Calculated properties

Calculations on Au₈Ga₃Sn₂ (C2/m) with BEEF-vdW yield a calculated band gap E_g of 0.00 eV. With DFT (PBEsol), we obtain for a film, in (110) orientation, of TaMn (thickness ~13 Å, Co replacing the outermost Mn atoms) a calculated band gap E_g of 0.00 eV. With r2SCAN+rVV10, we obtain for Mo₂SeS₃ (Pm) a calculated band gap E_g of 1.03 eV. When Mo2SeS3 (alloy, P63/mmc) is measured, the optical gap is 1.79 eV (1 layer, photoluminescence). Calculations on the (11-20) surface of BaRh2Zn (R-3m) (4.4 Å film) with DFT (r2SCAN) yield a calculated band gap E_g of 0.00 eV. With hybrid DFT (HSE06), we obtain for Ni₂As(111) (Fm3̄m) (15.6 Å thick film) a calculated band gap E_g of 0.00 eV. Calculations on Sr₂Pt₂In(100) (C2/c) (5.0 Å thick film) with DFT (PBEsol) yield a calculated band gap E_g of 0.00 eV. With hybrid DFT (HSE06), we obtain for LaAgZn₂(001) (Pnma) (15.3 Å thick film) a calculated band gap E_g of 0.00 eV. Calculations on Ti₆C₂N(100) (P4₂/mnm) (5.0 Å thick film) with DFT (r2SCAN) yield a calculated band gap E_g of 0.00 eV.